First-principles data

| Formula | Symmetry | Case | Method | Remark | Result | experimental value |
|---|---|---|---|---|---|---|
| CsCd4P2As | P4/mmm | - | r²SCAN | - | cell length a 4.468 angstrom; c 10.84 angstrom; mass per unit volume 5.521 g/cc; mean NN distance 2.813 angstrom | - |
| Au3In | Pmmn | -1% uniaxial strain along [001] | r²SCAN | doubtful: the k-mesh, or the interpolation on it, may be too coarse | cell length a 4.707 angstrom; c 5.159 angstrom | Au3In (Pmmn): a = 4.746, b = 5.864, c = 5.168 Å (diffraction, on the paper's own axes) |
| Ti2SnN | P63/mmc | - | r²SCAN | - | cell length a 3.156 angstrom; c 13.41 angstrom; mass per unit volume 6.558 g/cc; mean NN distance 2.312 angstrom | - |
| SbAsTe3 | C2/m | - | r²SCAN+D3(BJ) | - | cell length a 14.71 angstrom; cell parameter along the b axis 4.149 angstrom; c 10.33 angstrom; mass per unit volume 6.146 g/cc; mean NN distance 2.806 angstrom; angle between the a and c axes of the conventional cell 96.73 ° | - |